Simulation summary

bcc K, (001) slab, 13.0 Å slab by r2SCAN+rVV10 (remark: doubtful: the k-mesh, or the interpolation on it, may be too coarse) => density of electronic states g(E) within roughly 0.2 eV on either side of the Fermi level 0.757 states/eV per atom
silver subfluoride (Ag₂F) [P3̄m1] by GGA-PBEsol => average volume per atom 14.4 A^3/atom [measured: volume 14.56 Å³/atom (diffraction)]
Sc3Cu2Ru [P-3m1] by GGA-PBE => D_calc 5.890 g cm⁻³, average distance from each atom to its closest neighbor 2.775 Å, lattice constant a 4.577 Å, c-axis length 5.640 Å, mean nearest-neighbour (NN) distance of ruthenium for a coordination number of 8 2.801 Å, mean nearest-neighbour (NN) distance of copper for a coordination number of 8 2.813 Å
orthorhombic NiPdB [Pmn2₁], (100) slab, 4.6 Å slab by GGA-PBE => average distance from each atom to its closest neighbor 1.974 Å, film thickness t from the outermost nuclear positions 3.206 Å, minimum interatomic distance 1.907 Å
zinc-blende AlP, (110) slab, 7.7 Å slab by rSCAN => calculated direct band gap 2.078 eV [measured: bulk AlP (F-43m): smallest direct gap 3.6 eV (298 K)]
monoclinic BiSb₃Te₆ [Cm], neutral Sb vacancy (site 3 of 3), 30-atom supercell, referenced to the pure elements by PBE+D3(BJ) => formation energy E_f 0.98 eV
Pd3Ag [I4/mmm], (100) surface, 3.9 Å film by GGA-PBE => electron work function 4.71 eV
monoclinic Mo₂W₃ [C2/m], (001) slab, 5.0 Å slab by r²SCAN => density of electronic states g(E) within roughly 0.2 eV on either side of the Fermi level 0.844 states/eV per atom
trigonal AgYMg [P31m] by GGA-PBEsol => density of electronic states g(E) within roughly 0.4 eV on either side of the Fermi level 0.850 states/eV per atom
HfTe2, neutral Te vacancy in a sheet, 36-atom cell, Te-rich by GGA-PBEsol => formation energy E_f 2.35 eV
rock-salt PbTe [Fm-3m], (001) surface, 12.9 Å film by PET-OMat-S (machine-learned potential) => surface energy γ 0.10 J/m2
monoclinic ZnAgCa [C2/m], (001) slab, 21.1 Å slab by GGA-PBEsol => electron work function 2.97 eV